Simulation summary

| Compound | Space group | System | Method | Cell volume per atom [Å3/atom] | observed |
|---|---|---|---|---|---|
| RaThTe4 | P21 | - | r2SCAN+rVV10 | 34.8 | - |
| phenacite-type dilithium tungstate | - | - | r²SCAN | 13.5 | volume = 13.61 Å³/atom (diffraction) |
| CaPdPb | P-62m | - | r²SCAN | 23.2 | volume = 23.00 Å³/atom (diffraction) |
| Y3Tc3Ga8 | Immm | - | r²SCAN | 17.8 | - |
| Y2PtAu | Fm-3m | - | GGA-PBEsol | 21.4 | - |
| C15 CaPt2 | - | - | r²SCAN | 18.7 | - |
| LiSbSiO5 | Cc | - | r²SCAN | 11.6 | - |
| SnI2Cl6 | P-1 | - | rev-vdW-DF2 | 31.1 | - |
| PbHgO2 | Pnma | - | r2SCAN+rVV10 | 18.3 | - |
| NaAlSiO4 | P1 | - | r2SCAN+rVV10 | 13.7 | NaAlSiO4 (P32): volume = 13.44 Å³/atom (300 K, diffraction) |
| YRhH4 | Cmcm | - | GGA-PBEsol | 8.8 | - |
| Na3Pt7B2 | R-3m | - | r²SCAN | 16.0 | - |
| KSmHf2O6 | Pmc21 | spin polarization neglected | r²SCAN | 13.3 | - |
| Na2BaSiO4 | I-42m | - | r²SCAN | 14.1 | - |
| SrPbTi2O6 | I4mm | - | r²SCAN | 12.3 | - |
| EuCoO3 | Imma | - | r²SCAN | 10.5 | - |
| CsNbSeBr4 | C2 | - | r²SCAN | 35.7 | - |
| CdBrF | P4/nmm | - | r2SCAN+rVV10 | 18.9 | - |
| Cs2In2(Te4O10)(TeO3)2 | P-1 | - | HSE | 18.9 | volume = 17.95 Å³/atom (298 K, diffraction) |
| CaIn4P4 | P63mc | spin polarization neglected | r²SCAN | 25.3 | - |
| TaOs | Cmmm | - | r²SCAN | 16.0 | - |
| Zn(OH)2 | P-3m1 | - | rev-vdW-DF2 | 8.2 | Zn(OH)2 (P212121): volume = 10.69 Å³/atom (diffraction) |
| PtHgCd2 | I4/mmm | - | r²SCAN | 18.8 | - |
| KB2F7 | Cm | - | r2SCAN+rVV10 | 13.8 | - |